Formula	Symmetry	Case	measured	Theory	Remark	Result
NaLi2SbBr6	R-3	using the NaLi2AsBr6 cell parameters	-	HSE06	-	computed smallest direct gap 3.868 eV
RbHgGaF6	P312	-	-	HISS+SOC	-	elastic constant C33 27.52 GPa; elastic constant C44 11.05 GPa; Poisson's ratio (Hill average) 0.338; longitudinal speed of sound in a polycrystal 3.134 km/s; transverse speed of sound in a polycrystal 1.550 km/s; elastic Debye temperature 196.4 K
WIr	P4/nmm	-	-	HSE06	-	computed band gap 0.00 eV
MgCdIn4O8	F-43m	-	-	PET-MAD-S 1.6 (machine-learned potential)	-	bulk modulus 146 GPa
ordered In0.2Ga0.8Sb	I-4	-	-	r2SCAN+rVV10	-	volume 29.6 Å³ per atom
V4MoC4	I4/m	-	-	LDA+SOC	-	density of states within about 0.2 eV of the Fermi level 0.514 states/eV per atom
LaGd2In3	P4/mmm	-	-	PET-OMat-S (machine-learned potential)	doubtful: it relaxed to a cell whose proportions differ from the given one's by over 8%	formation energy -0.52 eV per atom
HfSiGe2O8	C2/m	-	-	PBEsol	-	formation energy -2.37 eV per atom
Fe8Ga2AlZn	P-1	-	-	MACE-MPA-0 (machine-learned potential)	-	transverse speed of sound in a polycrystal 2.919 km/s; elastic Debye temperature 419.8 K
MoO3 (molybdic anhydride)	P63	biaxially strained by -1.2% in the (10-10) plane	-	PET-OMat-S (machine-learned potential)	-	energy relative to the unstrained cell 1.803 meV/atom; mean in-plane stress, positive in tension -2.018 GPa
LaScGeO5	C2/c	-	-	WC	-	hole mass (harmonic mean over directions) 1.073 m_e
NbVN2	Imm2	-	-	OFR2	-	density of states within about 0.2 eV of the Fermi level 0.133 states/eV per atom
Mo2IrRh	Cmmm	-	-	HISS	-	density of states within about 0.2 eV of the Fermi level 0.353 states/eV per atom; mean Fermi velocity 8.587 10⁵ m/s
CaIr2SiP	I4mm	-	-	PET-OMat-S (machine-learned potential)	-	shear modulus (Hill average) 91.86 GPa; Young's modulus (Hill average) 228.4 GPa; elastic constant C11 291.9 GPa; elastic constant C12 118.7 GPa; elastic constant C13 72.43 GPa; elastic constant C33 238.6 GPa
ZrPtSTeSe2	Cm	-	-	rVV10	-	formation energy -0.75 eV per atom
PtNi2Si	I4/mcm	-	-	r2SCAN	-	density of states within about 0.4 eV of the Fermi level 0.514 states/eV per atom
TaCo2B2	I4/mmm	biaxially strained by -1.5% in the (110) plane	-	HSE06	-	volume 9.2 Å³ per atom
TiAg2	P6/mmm	-	-	PBEsol	-	density of states within about 0.2 eV of the Fermi level 0.817 states/eV per atom; mean Fermi velocity 3.904 10⁵ m/s; shear modulus (Hill average) 43.12 GPa; Young's modulus (Hill average) 116.6 GPa; elastic constant C11 216.9 GPa; elastic constant C12 120.7 GPa
Ta2O5	C2/m	-	-	HSE06+BSE	doubtful: a label or description may not fit the structure that was computed	binding energy of the lowest direct exciton 0.730 eV
Cu	R-3m	-	Cu (Fm-3m): volume 11.83 Å³/atom (diffraction)	r2SCAN	-	volume 11.4 Å³ per atom
ScInO	R-3m	-	-	r2SCAN	-	formation energy -2.23 eV per atom
Na2In2OSe3	C2	-	-	r2SCAN+D4	doubtful	hole mass (harmonic mean over directions) 0.653 m_e
GeS2 (germanium disulphide)	Pnnm	-	-	vdW-DF2	-	lowest optical phonon at the zone centre (negative if imaginary) -88.70 cm⁻¹
Zn3Y	Pm-3m	-	-	rev-vdW-DF2	without LO-TO splitting	highest zone-center phonon frequency 185 cm⁻¹